Computed values

| formula | symmetry | system | functional | remark | result | observed |
|---|---|---|---|---|---|---|
| Al5CuPtNi | P4mm | - | SCAN | - | density of states within about 0.2 eV of the Fermi level 0.323 states/eV per atom | - |
| Ba4Zr3O10 | I4/mmm | at 8 GPa | PBEsol | - | electron effective mass 0.49 m_e | - |
| Ga2NiLu | Cmcm | - | PBEsol | doubtful: the average over energy may be far from the value at the Fermi level itself, and can even change the other way | density of states within about 0.2 eV of the Fermi level 0.377 states/eV per atom | - |
| RbCuC2 | P4/mmm | - | HSE06 | - | volume 25.9 Å³/atom | volume 24.47 Å³/atom (diffraction) |
| ZrK2F4Br2 | I4/mmm | - | SevenNet-0 (machine-learned potential) | without LO-TO splitting | highest zone-center phonon 519 cm-1 | - |
| TlNa2PS4 | I-42m | - | HSE06 | - | formation energy -0.80 eV/atom | - |
| NaRb2SbO4 | I-4 | in the unit cell of K2NaSbO4 | B1WC | - | calculated band gap 4.39 eV | - |
| chalcopyrite lithium selenogallate | - | - | PET-MAD-S 1.6+D3(BJ) (machine-learned potential) | - | bulk modulus 40 GPa | - |